DFT-r2SCAN gives SrRh2As2 in P3221 (on the lattice of SrRh2P2) (remark: without LO-TO splitting) a highest phonon wavenumber at q = 0 (without LO–TO splitting) of 386 1/cm.

M06-SX gives GaAl2P2As in P3m1 a calculated direct gap Eg,dir of 2.666 eV.

DFT (LDA) predicts that BaLaCu2Ge2 in P4mm (remark: doubtful: it includes the strain energy of another functional's geometry) has a heat of formation of -0.46 eV atom⁻¹.

DFT-PBEsol gives MgRh3B in Pm-3m an electron-phonon resistivity at 300 K of 21.8 μΩ·cm.

DFT-HSE06 gives Y5N in C2/m an average DOS within approximately ±0.4 eV of the Fermi level of 0.898 states/eV per atom.

r2SCAN+D3(BJ) gives Rh2Cl2IBr3 in P1 a V/N of 26.2 A^3/atom.

DFT-HSE06 gives LiNi2P2 in I4/mmm (+1.5% biaxial strain in the (001) plane) a V/N of 12.9 A^3/atom. In experiments on unstrained LiNi2P2 (I4/mmm), the volume is 13.04 Å³/atom (diffraction).

r2SCAN+D3(BJ) predicts that InAsS3 in Cmc21 (remark: without LO-TO splitting) has a highest phonon wavenumber at q = 0 (without LO–TO splitting) of 346 1/cm.